Simulation summary

When TaNbVN3 (P3m1) is calculated with revPBE (remark: doubtful: it includes the strain energy of another functional's geometry), the ΔHf is -0.88 eV/atom.

When gamma-TiCu is calculated with DFT (PBEsol) (remark: doubtful: it includes the strain energy of another functional's geometry), the ΔHf is -0.13 eV/atom. As measured, TiCu (P4/nmm) has a formation enthalpy of -22.25 kJ/mol (calorimetry).

When Hf2N2O (P21/m) is calculated with r2SCAN meta-GGA, the ΔHf is -2.48 eV/atom.

We ran PET-OMat-S (machine-learned potential) on CrB-type YbSi (Cmcm) and found that its ΔHf is -0.82 eV/atom. Experimentally, it has a formation enthalpy of -102.2 kJ/mol (298 K, Knudsen effusion mass spectrometry and weight loss).

When Ag1 Gd1 O1 Se1 (I4_1md, no. 109) is calculated with DFT (PBEsol), the ΔHf is -1.50 eV/atom.

We ran DFT (PBEsol) on Au1 Ni2 Pt1 Si4 (Pm, no. 6) and found that its ΔHf is -0.41 eV/atom.

We ran DFT-LDA on Ba2 P2 Pb1 (Cmc2_1, no. 36) and found that its ΔHf is -0.87 eV/atom.

We ran MACE-MPA-0 (machine-learned potential) on Ga1 In3 O6 (R-3, no. 148) (ordered, space group R-3, 12% unlike pairs) and found that its ΔHf is -1.76 eV/atom.

We ran PET-OMat-S (machine-learned potential) on Mg6 N1 P1 Zn2 (P4/mmm, no. 123) and found that its ΔHf is -0.12 eV/atom.

When PdNiGeSi (Pmn21) is calculated with SevenNet-l3i5 (machine-learned potential), the ΔHf is -0.43 eV/atom.

We ran DFT-LDA on LaAlO3 (P3m1) (remark: doubtful: it includes the strain energy of another functional's geometry) and found that its ΔHf is -3.09 eV/atom. When La2Al2O6 (R-3c) is measured, the formation enthalpy is -3588 kJ/mol (298 K).

When Nb6AlP (Pm-3) is calculated with DFT (PBEsol), the ΔHf is -0.35 eV/atom.